Simulation summary

HSE run on CdGeIn2O5 (P3m1, #156) finished: calculated band gap E_g = 1.00 eV
r2SCAN+D3(BJ) run on TaNb3S8 (Imm2, #44), at 3 GPa finished: DOS within ~0.4 eV of E_F = 0.646 states/eV per atom
HSE run on Mg2Ti2Ir2InAl (P-4m2, #115), -1% biaxial strain in the (001) plane finished: calculated band gap E_g = 1.18 eV
GGA-PBEsol run on La2ZnPtO6 (C2/m, #12) (remark: doubtful) finished: electron effective mass m* = 1.56 mₑ
SevenNet-l3i5 (machine-learned potential) run on Ca4GeTe2S3 (C2), -2.4% uniaxial strain along [100] finished: mean atomic volume = 26.8 Å³ per atom
TM run on Ti2Cu (Fd-3m, #227) finished: DOS within ~0.4 eV of E_F = 1.137 states/eV per atom, spin polarisation near the Fermi level = 6.46 %, highest spin magnetic moment among all atomic sites = 0.443 Bohr magnetons
mTASK run on HfVSnS6 (P3m1, #156), spins alternating (10-10) planes finished: net magnetic moment μ = 0.00 μB/atom
r2SCAN+D3(BJ) run on C2HgN2O2 (Cmce, #64) finished: lattice parameter a = 5.357 Å, b = 10.57 Å, unit-cell parameter c = 7.413 Å, ρ_calc = 4.502 g/cc, average nearest-neighbor distance = 1.307 Å; vs observed: a = 5.47, b = 10.376, c = 7.7 Å (295 K, X-ray diffraction, on the paper's own axes), density = 4.42 g/cm³ (fulminate)